When Al$_{3}$Sc$_{4}$N$_{7}$ in C2/m is calculated with r2SCAN, the mean Al-site bond distance (CN = 6) is 2.110 Å.

We ran PBE on AlMoN2 in P-3m1 (at 6 GPa) and found that its electronic density of states near the Fermi level (within about 0.2 eV) is 0.282 states/eV per atom and its mean Fermi velocity ⟨v$_{F}$⟩ is 6.458 10⁵ m/s.

We ran PET-MAD-S 1.6 (machine-learned potential) on Ir$_{3}$LaSi$_{2}$ in P6/mmm and found that its volume is 16.9 Å3/atom.

We ran PBE on MnSbTe$_{3}$ in C2/m (remark: doubtful) and found that its electronic density of states near the Fermi level (within about 0.2 eV) is 0.328 states/eV per atom.

When BaPbZr2O6 in I4mm (+1.6% biaxial strain in the (001) plane, other dimensions held) is calculated with r2SCAN, the theoretical lowest direct band-gap energy E$_{dir}$ is 3.791 eV.

We ran HSE06@PBE on W$_{2}$Se$_{3}$Te in P3m1 and found that its theoretical band-gap energy is 1.26 eV.

When ZnSnCdO$_{3}$ in P4mm is calculated with r2SCAN, the theoretical lowest direct band-gap energy E$_{dir}$ is 1.046 eV.

When HfSnSi$_{2}$O$_{8}$ in C2 (in the unit cell of SnGeSi$_{2}$O$_{8}$) is calculated with PBE (remark: doubtful), the hole conductivity effective mass (directional harmonic mean) is 3.485 m0.

When CdMg$_{2}$AsP in Pmm2 is calculated with PBEsol (remark: doubtful: the average over energy may be far from the value at the Fermi level itself, and can even change the other way), the electronic density of states near the Fermi level (within about 0.4 eV) is 0.135 states/eV per atom.

When Lu$_{2}$Ge$_{2}$O$_{5}$ in P$\bar{3}$m1 (4 GPa) is calculated with PBEsol, the volume is 13.4 Å3/atom.

When InAl3O6 in Cm (+0.5% biaxial strain in the (001) plane) is calculated with PW91, the theoretical lowest direct band-gap energy E$_{dir}$ is 3.272 eV.

We ran PBE+D3(BJ) on LiAlO2 in R-3m and found that its volume is 9.8 Å3/atom. Experiment gives LiAlO2 (P41212) a volume of 10.43 Å³/atom (345 K, diffraction).

When TeSe$_{3}$ in Cmmm is calculated with r2SCAN, the electronic density of states near the Fermi level (within about 0.4 eV) is 0.538 states/eV per atom.

We ran SevenNet-0 (machine-learned potential) on Zn$_{2}$GeSiN$_{4}$ in Pc ((001) plane strained biaxially by +0.75%) and found that its volume is 11.2 Å3/atom.

When GeSi$_{2}$O$_{6}$ in C2 is calculated with RPBE, the theoretical band-gap energy is 4.26 eV.

When tetragonal TiPbO$_{3}$ in P4mm (+0.75% [110] uniaxial strain) is calculated with GW (G₀W₀@LDA), the theoretical band-gap energy is 3.55 eV.

When NbTa$_{2}$C$_{3}$ in Immm (-3.6% [100] uniaxial strain) is calculated with MACE-MPA-0 (machine-learned potential), the volume is 11.1 Å3/atom.

We ran LDA on PtHfS$_{4}$ in P2/m (uniaxial [001] strain of -4.5%, laterally clamped) and found that its theoretical lowest direct band-gap energy E$_{dir}$ is 0.715 eV.

When ZrNbO$_{4}$ in P$\bar{4}$m2 ((001) plane strained biaxially by -1.2%) is calculated with PBE, the theoretical band-gap energy is 0.00 eV.

When PtRu$_{2}$Pd$_{3}$Si$_{3}$ in Amm2 is calculated with PBEsol, the electronic density of states near the Fermi level (within about 0.2 eV) is 0.547 states/eV per atom.

When AlScBi$_{2}$O$_{6}$ in P4/mmm is calculated with LAK (remark: doubtful: it includes the strain energy of another functional's geometry), the formation energy from the elements is -2.23 eV/atom.

When a sheet of W$_{4}$Te$_{3}$S$_{5}$ (+0.75% in-plane biaxial strain) is calculated with SCAN (remark: doubtful), the WF is 5.25 eV.

We ran rVV10 on ZnSiN$_{2}$ in P$\bar{6}$m2 and found that its volume is 12.3 Å3/atom.

We ran PBEsol on Zr$_{2}$AsO in R$\bar{3}$m (7.5 GPa) and found that its mean Fermi velocity ⟨v$_{F}$⟩ is 4.620 10⁵ m/s.

When SiZr$_{3}$O$_{8}$ in Pmm2 is calculated with PBE, the volume is 11.2 Å3/atom.

When LiCl in P63mc (+0.8% uniaxial strain along [0001]) is calculated with PBE, the ε$_{s}$ is 4.8. Experimentally, unstrained LiCl (Fm-3m) has a static permittivity of 10.62 (at 166 kHz).

We ran MACE-MPA-0 (machine-learned potential) on a sheet of SnTiS$_{4}$ (-3% in-plane biaxial strain) (remark: without LO-TO splitting) and found that its maximum zone-center phonon frequency (no LO-TO splitting) is 316 cm^-1.

We ran CHGNet 0.3.0+D3(BJ) (machine-learned potential) on SrHfO3 in P4/mbm (+1.5% uniaxial strain along [110]) and found that its strain energy per atom is 2.282 meV atom⁻¹ and its uniaxial stress (tension positive) is 3.535 GPa.

When La2TiInO6 in P4/mmm is calculated with SevenNet-0 (machine-learned potential), the volume is 13.5 Å3/atom.

When Cd$_{4}$S$_{3}$Se in Pmm2 ((001) plane strained biaxially by +0.8%) is calculated with PBE, the strain energy per atom is 0.486 meV atom⁻¹ and the mean in-plane stress σ$_{∥}$ (positive = tensile) is 0.361 GPa.

When monoclinic Cr$_{3}$Se$_{4}$ in C2/m (+1.6% [010] uniaxial strain) is calculated with PBE, the unit-cell parameter a is 13.28 Å, the b lattice parameter is 3.732 Å, the c-axis length is 6.404 Å, the D$_{calc}$ is 5.559 g/cm³, the average nearest-neighbor distance is 2.550 Å and the shortest Se–neighbor distance in the first coordination shell is 2.513 Å. In experiments on Cr3Se4 (C2/m), b = 3.607 Å (diffraction, on the paper's own axes). In experiments on unstrained Cr3Se4 (monoclinic, NiAs-related, C2/m), the density is 5.818 g/cm³ (X-ray density, X-ray diffraction).

We ran MACE-MPA-0 (machine-learned potential) on BiSn$_{2}$Ni$_{6}$Sb in Pmm2 and found that its formation energy from the elements is -0.10 eV/atom.